Relaxed structures from a DFT study of Li on Pb's site in PbZrO3 (Pbam)

They can include metastable forms and reference structures, such as a clean host or a free molecule. Learned potentials proposed many of the starting structures, and made any amorphous part.

A periodic cell (1 Li, 48 O, 15 Pb and 16 Zr atoms, charge +1), relaxed in DD-RSH-CAM:
80
Lattice="-5.9157 0 8.2202 5.9157 0 8.2202 0 11.8259 0" pbc="T T T"
O 0.329 2.654 1.887
O -0.153 8.992 1.907
Zr -1.403 7.317 2.047
Zr 1.492 10.323 2.087
O -0.036 5.811 2.192
O -0.085 11.802 2.478
Pb 0.953 1.485 3.688
Pb -1.861 4.374 4.039
O -1.258 1.903 4.052
O 1.557 3.554 4.12
O -1.64 7.678 4.099
O 1.317 9.962 4.114
Pb -1.127 10.161 4.144
Pb 1.856 7.406 4.204
O 0.392 0.366 5.488
O 2.955 5.828 5.79
O -2.934 5.92 5.896
O 0.069 5.899 5.973
O -2.714 11.731 6.008
Zr -1.491 1.532 6.129
Zr 1.637 10.418 6.111
O 3.18 11.669 6.066
Zr 4.44 1.467 6.186
Zr 1.448 4.364 6.15
Zr -1.359 7.29 6.154
Zr -4.262 10.496 6.171
O -2.744 3.074 6.278
O -3.196 8.7 6.273
O 2.745 8.718 6.323
O -0.271 9.089 6.28
O 3.103 2.994 6.449
O 0.062 2.944 6.586
Pb -1.755 4.288 8.148
Pb -4.08 7.596 8.133
Pb 4.829 10.216 8.125
O 1.154 10.579 8.143
O -1.249 1.205 8.219
O 4.69 1.297 8.232
Li -5.415 2.115 8.221
Pb 4.051 4.294 8.188
O -4.173 4.582 8.232
O 1.744 4.622 8.206
O -1.754 7.211 8.208
O 4.178 7.174 8.203
Pb -1.124 10.147 8.223
O -4.632 10.463 8.224
Pb 1.124 1.611 8.255
Pb 1.848 7.568 8.259
O 2.813 8.798 10.015
O -0.124 8.893 10.022
O 0.216 2.781 10.127
O 3.167 3.11 10.098
O -2.622 3.188 10.126
O -3.095 8.811 10.093
Zr 4.279 1.406 10.194
Zr -4.478 4.428 10.204
O 2.849 0.042 10.346
Zr -1.592 1.424 10.283
Zr 1.404 4.512 10.265
Zr -1.432 7.378 10.297
Zr 1.508 10.351 10.277
O -0.138 5.8 10.391
O 2.926 5.934 10.511
O -0.112 11.768 10.534
O -3.038 5.858 10.71
O -3.338 0.367 10.792
Pb -1.73 4.373 12.118
Pb 1.083 1.57 12.204
O -1.25 1.788 12.327
O 1.621 4.127 12.314
O -1.641 7.657 12.33
O 1.365 10.057 12.327
Pb 1.861 7.48 12.51
Pb -1.066 10.308 12.548
O 0.068 11.787 14.078
O 0.058 5.925 14.273
Zr 1.406 4.402 14.388
Zr -1.398 7.287 14.364
O -0.221 8.987 14.517
O 0.169 2.839 14.619

A periodic cell (1 Li, 48 O, 15 Pb and 16 Zr atoms, charge -1), relaxed in DD-RSH-CAM with forces of up to 0.20 eV/Å left:
80
Lattice="-5.9157 0 8.2202 5.9157 0 8.2202 0 11.8259 0" pbc="T T T"
O 0.203 2.816 1.84
O -0.196 8.976 1.87
Zr 1.389 4.428 2.034
O 0.007 5.898 2.142
Zr -1.405 7.329 2.06
O -0.018 11.775 2.406
Pb 1.081 1.532 4.108
O -1.281 1.793 4.111
O 1.641 4.117 4.097
Pb 1.893 7.425 4.054
O -1.648 7.676 4.107
O 1.322 10.031 4.111
Pb -1.06 10.313 4.09
Pb -1.877 4.332 4.166
O -2.967 5.919 5.842
O 2.94 5.919 5.873
O 0.004 11.818 5.853
O -2.936 11.813 6.027
O 2.979 11.825 6.047
Zr 1.421 4.473 6.142
O -0.019 5.879 6.059
Zr 1.579 10.397 6.149
Zr -1.55 1.428 6.157
Zr 4.414 1.443 6.191
Zr -1.399 7.335 6.157
Zr -4.351 10.41 6.162
O 0.222 2.81 6.332
O -2.71 3.12 6.283
O 3.161 3.077 6.325
O -3.162 8.726 6.32
O 2.778 8.752 6.366
O -0.186 8.977 6.362
O -1.205 1.336 8.218
O 4.673 1.337 8.218
Pb 1.145 1.659 8.216
Li -5.451 2.19 8.219
Pb -1.829 4.265 8.216
Pb 4.05 4.278 8.217
O -4.125 4.618 8.218
O 1.747 4.562 8.217
O -1.76 7.21 8.217
O 4.169 7.188 8.217
Pb -4.089 7.571 8.221
Pb 1.854 7.57 8.219
Pb -1.086 10.16 8.217
Pb 4.817 10.182 8.219
O -4.687 10.442 8.217
O 1.214 10.523 8.217
O 0.224 2.808 10.105
O 3.163 3.081 10.113
O -3.158 8.73 10.112
O 2.783 8.757 10.062
O -0.183 8.975 10.069
Zr 4.412 1.442 10.243
O -2.707 3.123 10.151
Zr -1.551 1.428 10.276
Zr 1.42 4.476 10.291
Zr -1.401 7.337 10.278
Zr -4.352 10.409 10.273
Zr 1.579 10.394 10.286
O 2.974 0.001 10.387
O -0.025 5.876 10.376
O -2.941 11.818 10.409
O -2.967 5.919 10.591
O 2.937 5.921 10.56
O 0.003 11.818 10.581
Pb 1.082 1.531 12.317
O -1.281 1.793 12.323
O 1.64 4.119 12.336
Pb -1.877 4.335 12.259
O -1.649 7.674 12.328
O 1.322 10.032 12.323
Pb 1.894 7.425 12.395
Pb -1.059 10.311 12.354
O -0.016 11.776 14.026
O 0.012 5.901 14.291
Zr 1.39 4.424 14.402
Zr -1.404 7.328 14.376
O 0.199 2.819 14.597
O -0.199 8.978 14.56

A periodic cell (1 Li, 48 O, 15 Pb and 16 Zr atoms, net moment 1 μB), relaxed in DD-RSH-CAM:
80
Lattice="-5.9157 0 8.2202 5.9157 0 8.2202 0 11.8259 0" pbc="T T T"
O 0.129 2.841 1.71
O -0.27 9.065 1.731
Zr 1.35 4.419 2.015
Zr -1.454 7.328 2.037
Zr -1.484 1.441 2.069
O 0.042 5.964 2.113
O 0.025 11.78 2.454
Pb 1.877 7.444 3.99
O -1.282 1.776 4.106
O 1.629 4.125 4.08
O -1.634 7.665 4.093
O 1.322 9.993 4.105
Pb -1.07 10.368 4.119
Pb 1.119 1.507 4.242
Pb -1.892 4.394 4.263
O 0.032 0.002 5.83
O -2.949 5.902 5.846
O 2.972 5.867 5.896
O -2.878 11.791 6
O 3.001 11.787 6.017
Zr 1.425 4.479 6.138
O -0.031 5.872 6.056
Zr -4.317 10.446 6.139
Zr -1.541 1.455 6.176
Zr -1.395 7.351 6.154
Zr 1.594 10.366 6.155
O 0.232 2.792 6.288
O -2.723 3.127 6.291
O -3.211 8.699 6.28
O 3.123 2.986 6.42
O 2.75 8.712 6.374
O -0.203 8.994 6.37
O 4.767 0.924 8.217
O -1.198 1.343 8.218
Pb 1.207 1.681 8.216
Li -5.418 2.038 8.218
Pb -1.836 4.319 8.217
Pb 4.049 4.339 8.215
O 1.7 4.573 8.217
O -4.111 4.683 8.217
O 4.104 7.09 8.217
O -1.775 7.218 8.217
Pb -4.112 7.506 8.22
Pb 1.804 7.543 8.218
Pb -1.082 10.185 8.218
Pb 4.982 10.382 8.217
O 1.221 10.536 8.216
O -4.637 10.582 8.217
O 3.125 2.987 10.014
O 0.233 2.791 10.148
O -2.721 3.129 10.143
O 2.753 8.716 10.056
O -0.201 8.993 10.061
O -3.209 8.702 10.152
Zr -1.542 1.455 10.259
Zr 1.425 4.481 10.295
Zr -1.396 7.352 10.281
Zr -4.317 10.445 10.295
Zr 1.594 10.366 10.279
O -0.033 5.87 10.377
O -2.881 11.793 10.437
O 2.998 11.79 10.416
O 2.971 5.868 10.538
O 0.031 0.003 10.603
O -2.95 5.903 10.585
Pb 1.121 1.511 12.185
Pb -1.892 4.396 12.169
O -1.282 1.777 12.329
O -1.635 7.664 12.342
O 1.322 9.995 12.328
Pb -1.068 10.37 12.318
O 1.629 4.125 12.353
Pb 1.876 7.444 12.454
O 0.024 11.779 13.981
O 0.044 5.964 14.32
Zr -1.483 1.442 14.365
Zr 1.35 4.417 14.419
Zr -1.453 7.328 14.399
O 0.128 2.841 14.726
O -0.27 9.065 14.702

A periodic cell (1 Li, 48 O, 15 Pb and 16 Zr atoms, charge +3), relaxed in DD-RSH-CAM:
80
Lattice="-5.9157 0 8.2202 5.9157 0 8.2202 0 11.8259 0" pbc="T T T"
O 0.301 2.668 1.897
O -0.158 8.988 1.902
Zr -1.396 7.285 2.047
Zr 1.499 10.353 2.082
O -0.011 5.82 2.223
O -0.148 11.78 2.435
Pb 0.925 1.494 3.678
Pb -1.841 4.324 4.022
O -1.279 1.857 4.07
O 1.532 3.597 4.115
O -1.618 7.657 4.1
O 1.268 9.948 4.092
Pb -1.141 10.114 4.093
Pb 1.719 7.377 4.203
O 0.518 0.418 5.517
O 3.003 5.898 5.67
O 3.435 11.376 5.652
O -2.928 5.893 5.929
O 0.126 5.947 5.961
O -2.674 11.723 6.048
Zr 1.453 4.357 6.126
Zr 1.633 10.363 6.074
Zr -1.474 1.538 6.161
Zr -1.361 7.289 6.159
Zr -4.203 10.491 6.226
O -2.76 3.044 6.301
O -3.186 8.697 6.289
O 2.683 8.666 6.338
O -0.228 9.077 6.274
O 3.112 2.974 6.4
O 0.05 2.987 6.575
Pb -1.767 4.306 8.132
O 1.18 10.678 8.134
O 4.621 1.281 8.201
Pb 1.161 1.625 8.233
Li -5.423 2.088 8.242
Pb 4.045 4.242 8.242
O -4.191 4.595 8.242
O 1.752 4.606 8.195
O -1.749 7.185 8.222
O 4.245 7.245 8.178
Pb -4.067 7.583 8.186
Pb -1.126 10.17 8.184
Pb 4.802 10.186 8.228
O -4.658 10.493 8.221
O -1.173 1.152 8.283
Pb 1.782 7.511 8.291
O -0.024 8.805 9.836
O 2.823 8.821 10.038
O -3.083 8.852 10.014
O 3.173 3.11 10.126
O -2.637 3.177 10.136
Zr 4.231 1.353 10.191
O 0.252 2.708 10.152
Zr -4.462 4.421 10.235
Zr -1.627 1.442 10.333
Zr 1.381 4.508 10.266
Zr -1.438 7.427 10.283
Zr 1.491 10.265 10.27
O 2.711 0.075 10.357
O -0.137 5.825 10.449
O 2.926 5.927 10.455
O -3.409 0.41 10.792
O -3.008 5.925 10.762
O -0.517 11.382 10.875
Pb -1.702 4.392 12.158
Pb 1.163 1.686 12.297
O -1.227 1.852 12.318
O 1.618 4.13 12.324
O -1.531 8.196 12.296
O 1.302 9.966 12.347
Pb 1.837 7.438 12.52
Pb -0.919 10.31 12.706
O 0.133 11.805 13.978
O 0.041 5.976 14.203
Zr -1.431 1.488 14.356
Zr 1.399 4.457 14.409
Zr -1.456 7.329 14.383
O -0.295 9.12 14.483
O 0.177 2.804 14.585

A periodic cell (1 Li, 48 O, 15 Pb and 16 Zr atoms, charge +2, net moment 1 μB), relaxed in DD-RSH-CAM:
80
Lattice="-5.9157 0 8.2202 5.9157 0 8.2202 0 11.8259 0" pbc="T T T"
O 0.313 2.655 1.894
O -0.148 8.993 1.936
Zr 1.431 4.427 1.996
Zr -1.4 7.302 2.045
Zr 1.492 10.332 2.083
O -0.039 5.808 2.204
O -0.117 11.786 2.462
Pb 0.939 1.489 3.688
Pb -1.852 4.34 4.029
O -1.279 1.887 4.059
O 1.532 3.582 4.123
O -1.642 7.659 4.102
O 1.323 9.974 4.11
Pb -1.115 10.141 4.123
Pb 1.833 7.42 4.156
O 0.417 0.385 5.509
O 2.962 5.849 5.763
O -2.941 5.907 5.915
O 0.07 5.902 5.997
O 3.262 11.595 5.983
O -2.687 11.732 6.04
Zr -1.472 1.538 6.147
Zr 1.442 4.36 6.14
Zr 1.644 10.406 6.108
Zr 4.429 1.481 6.174
Zr -1.35 7.301 6.154
Zr -4.214 10.496 6.187
O -2.746 3.067 6.28
O -3.203 8.691 6.288
O 2.719 8.702 6.337
O -0.253 9.082 6.289
O 3.102 2.997 6.435
O 0.055 2.961 6.595
Pb -1.755 4.341 8.107
Pb 4.815 10.221 8.136
O 4.674 1.299 8.217
Pb 1.148 1.614 8.246
Li -5.417 2.128 8.227
Pb 4.046 4.29 8.23
O -4.197 4.578 8.228
O 1.748 4.617 8.203
O -1.768 7.174 8.211
O 4.217 7.206 8.185
Pb 1.838 7.504 8.239
Pb -4.063 7.586 8.176
Pb -1.118 10.165 8.232
O -4.655 10.447 8.212
O 1.152 10.641 8.155
O -1.202 1.165 8.263
O -0.055 8.826 9.958
O 2.848 8.795 10.001
O 0.233 2.724 10.147
O 3.165 3.106 10.102
O -2.641 3.2 10.124
O -3.091 8.817 10.066
Zr 4.262 1.383 10.19
O 2.792 0.054 10.319
Zr -1.636 1.493 10.296
Zr 1.396 4.501 10.262
Zr -1.418 7.385 10.293
Zr 1.553 10.274 10.268
O -0.152 5.776 10.411
O 2.92 5.928 10.47
O -3.04 5.87 10.716
O -0.297 11.568 10.655
O -3.376 0.404 10.784
Pb -1.721 4.43 12.152
Pb 1.112 1.68 12.325
O -1.246 1.806 12.323
O 1.617 4.123 12.316
O -1.658 7.739 12.307
O 1.402 10.039 12.328
Pb 1.857 7.462 12.548
Pb -0.945 10.363 12.596
O 0.097 11.798 14.041
O 0.049 5.947 14.224
Zr -1.435 7.294 14.348
Zr 1.404 4.434 14.4
O -0.285 9.072 14.409
O 0.196 2.809 14.569

A periodic cell (48 O, 16 Pb and 16 Zr atoms), relaxed in DD-RSH-CAM with forces of up to 0.13 eV/Å left:
80
Lattice="-5.9157 0 8.2202 5.9157 0 8.2202 0 11.8259 0" pbc="T T T"
O 0.226 2.816 1.883
O -0.204 8.997 1.886
Zr 1.393 4.494 2.046
O -0.026 5.899 2.14
Zr -1.428 7.351 2.06
O 0.009 0.009 2.345
Pb 1.084 1.512 4.014
Pb -1.875 4.333 4.04
O -1.301 1.787 4.092
O 1.65 4.136 4.093
O -1.658 7.694 4.109
O 1.305 10.052 4.104
Pb -1.068 10.231 4.145
Pb 1.885 7.431 4.165
O 2.962 5.919 5.85
O 0.018 0.018 5.867
O -2.958 5.918 5.868
O 3.008 11.8 6.031
Zr -1.53 1.45 6.139
Zr 4.372 1.47 6.15
Zr 1.427 4.459 6.139
O 0.024 5.916 6.053
O -2.925 11.817 6.063
Zr -1.385 7.32 6.161
Zr -4.351 10.426 6.156
Zr 1.565 10.415 6.152
O -2.756 3.083 6.322
O -3.197 8.712 6.291
O 2.744 8.734 6.311
O -0.226 9.011 6.306
O 0.19 2.843 6.352
O 3.134 3.061 6.376
O -1.206 1.339 8.209
O 4.723 1.306 8.218
Pb -4.792 1.654 8.208
Pb 1.126 1.665 8.206
Pb -1.832 4.265 8.188
Pb 4.067 4.276 8.24
O -4.155 4.582 8.213
O 1.751 4.585 8.22
O -1.766 7.216 8.204
O 4.168 7.235 8.207
Pb -4.082 7.569 8.2
Pb 1.833 7.588 8.223
Pb -1.099 10.195 8.215
Pb 4.789 10.167 8.224
O -4.709 10.48 8.208
O 1.21 10.51 8.202
O -0.165 8.967 10.039
O 0.234 2.81 10.136
O -2.719 3.114 10.13
O 3.19 3.095 10.122
O -3.141 8.745 10.074
O 2.779 8.762 10.064
Zr -1.553 1.412 10.266
Zr 4.361 1.407 10.263
Zr 1.393 4.516 10.265
Zr -1.413 7.383 10.275
Zr -4.362 10.371 10.276
Zr 1.536 10.38 10.283
O -2.993 0.023 10.371
O 2.94 0.008 10.367
O -0.052 5.883 10.378
O 2.954 5.906 10.534
O -0.008 11.815 10.536
O -2.964 5.912 10.591
Pb 1.077 1.591 12.239
Pb -1.873 4.404 12.183
O -1.29 1.758 12.319
O 1.659 4.126 12.317
O -1.656 7.694 12.323
O 1.312 10.045 12.326
Pb 1.871 7.48 12.453
Pb -1.085 10.318 12.465
O -0.003 11.801 14.087
O 0.041 5.941 14.273
Zr 1.417 4.474 14.367
Zr -1.403 7.329 14.374
O -0.226 9.014 14.516
O 0.203 2.828 14.555
